Task: estimate the r2SCAN result for K5AgPb3I12 (Pm).
Answer: formation energy from the elements -1.15 eV per atom

Q: What does r²SCAN+rVV10 give for RbLi4AsI2 (P4/mmm)?
A: The magnetization M is 0.00 μ_B/atom.

Task: estimate the r²SCAN+rVV10 result for Hg6Cd11SnSe6S12 (P1).
Answer: mean atomic volume 26.4 A^3/atom

Q: What does r²SCANh give for TlZn3Be8Te12 (P1)?
A: The mean atomic volume is 25.2 A^3/atom.

Q: What does r2SCAN give for Ba2LaIn5As6 (P3m1)?
A: The calculated minimum direct band gap is 0.20 eV.

Task: estimate the r2SCAN result for TbIrP (I41md).
Answer: mean atomic volume 18.7 A^3/atom

Q: What does r2SCAN give for CdIn2S4 (Imma)?
A: The magnetization M is 0.00 μ_B/atom.

Q: What does HSE06 give for SrPd3O4 (Pm-3n)?
A: The calculated minimum direct band gap is 0.32 eV.
Experiment gives it a band gap of 0.22 eV (cubic NaPt3O4-type, ceramic, transport measurements).

Q: What does r²SCAN+rVV10 give for PdHf2Te4 (P3m1)?
A: The crystal density is 8.13 g/cm³, the cohesive energy of the solid is 4.73 eV per atom and the N(E_F) is 0.259 per eV per atom.

Task: estimate the TASK result for CaBe2Al2N4 (P4/m).
Answer: calculated E_g^dir − E_g (TASK) 0.24 eV

Q: What does r2SCAN give for a SrCd3GeS6(11-1) slab (Cc)?
A: The γ_surf is 0.46 J m-2.

Q: What does r2SCAN give for Cu at infinite dilution in Zr2Ta2C3N (I4/mmm)?
A: The Cu solution enthalpy is 2.58 eV, the heat of solution of copper at its solubility limit is 2.58 eV, the Cu-induced volume change per dopant atom is 1.5 Å3 and the heat of solution at saturation minus that from the element is 0.00 eV.

Task: estimate the r²SCAN+rVV10 result for Rb3Al11O18 (C2/m).
Answer: crystal density 3.68 g/cm³, decomposition energy ΔE_d (compound minus competing phases) 48 meV atom⁻¹ and cohesive energy of the solid 6.09 eV per atom

Q: What does r²SCAN+rVV10 give for RbKNaBiTe3 (P2_13)?
A: The mean atomic volume is 37.6 A^3/atom.

Q: What does G0W0 with the Bethe-Salpeter equation (from r²SCAN) give for Sr3(AsO4)2 (R-3m)?
A: The calculated E_g^opt (G0W0+BSE) is 6.59 eV, the lowest direct exciton energy (G0W0+BSE) is 6.64 eV and the calculated E_b of the optical-gap exciton is 0.73 eV.

Task: estimate the r2SCAN result for Mn4Sc3HfTi8O24 (R3).
Answer: crystal density 4.94 g/cm³, decomposition energy ΔE_d (compound minus competing phases) 58 meV atom⁻¹, cohesive energy of the solid 6.53 eV per atom and N(E_F) 0.20 per eV per atom

Task: estimate the r2SCAN result for LuMnSi2 (C2/m) (spin-paired calculation).
Answer: crystal density 7.46 g/cm³, cohesive energy of the solid 4.67 eV per atom and N(E_F) 1.03 per eV per atom

Q: What does r²SCAN+rVV10 give for In5Bi3O (I4/mcm)?
A: The magnetization M is 0.00 μ_B/atom.

Task: estimate the r2SCAN result for MgSeO3·2H2O (P2_1/c).
Answer: formation energy from the elements -1.40 eV per atom

Q: What does r2SCAN give for Pd8AlSi3 (Pm-3m)?
A: The bulk elastic modulus is 168 GPa.

Task: estimate the PBEsol result for LaB2C2 (P4/mbm).
Answer: magnetization M 0.00 μ_B/atom

Task: estimate the r²SCAN+U result for VSiO4 (Cmcm).
Answer: highest magnetic moment on any atom 0.81 μB, magnetization 0.00 T and min(E_non-FM) − E_FM -1 meV per magnetic atom

Q: What does r2SCAN give for HfOsIrIn (F-43m)?
A: The crystal density is 16.74 g/cm³, the cohesive energy of the solid is 6.52 eV per atom and the N(E_F) is 0.057 per eV per atom.

Q: What does r2SCAN give for a Cs2WO4(101) slab (Pnma)?
A: The γ_surf is 0.21 J m-2.